We ran r2SCAN on LiLuS<sub>2</sub> [I4<sub>1</sub>/amd] and found that its calculated band gap is 2.4 eV.
When BaSn<sub>2</sub> [P6<sub>3</sub>/mmc] is calculated with PBEsol, the volume is 35 Å³ per atom. In the lab, BaSn2 (P-3m1) shows a volume of 34.65 Å³/atom (293 K, diffraction).
When TiPd<sub>4</sub> [I4/m] is calculated with r2SCAN, the density is 10.55 g/cm³, the mean distance to the nearest neighbour is 2.736 Å, the lattice constant a is 6.226 Å, the lattice constant c is 3.845 Å and the mean distance from the Ti site to its 12 nearest neighbours is 2.758 Å.
When PbSi4C4Sn [P3m1] (on the lattice of GeSi4C4Sn) is calculated with PBEsol, the density of states within about 0.2 eV of the Fermi level is 0.357 states/eV per atom.
When CsKNa<sub>2</sub>S<sub>2</sub> [P4mm] is calculated with r2SCAN, the volume is 28 Å³ per atom.
When HfCuGa [P-6m2] is calculated with LDA, the volume is 15 Å³ per atom.
We ran PBEsol on Cd<sub>2</sub>Zn<sub>5</sub>Te<sub>7</sub> [R3m] (remark: without LO-TO splitting) and found that its highest zone-center phonon frequency is 196 cm⁻¹.
When LaPdSb [F-43m] is calculated with LDA (remark: without LO-TO splitting), the highest zone-center phonon frequency is 153 cm⁻¹.
When Zn<sub>2</sub>InGa<sub>3</sub>O<sub>8</sub> [R-3m] is calculated with r2SCAN (remark: without LO-TO splitting), the highest zone-center phonon frequency is 675 cm⁻¹.
We ran PET-OMat-S (machine-learned potential) on SrCuNiP2 [I-4m2] and found that its volume is 16 Å³ per atom.
When BaCu<sub>2</sub>P<sub>2</sub> [I4/mmm] is calculated with PBEsol (remark: without LO-TO splitting), the highest zone-center phonon frequency is 291 cm⁻¹.
When W2ZnO4 [Fd-3m] (-2.25% biaxial strain in the (111) plane, other dimensions held) is calculated with r²SCAN+SOC, the density of states within about 0.4 eV of the Fermi level is 0.359 states/eV per atom.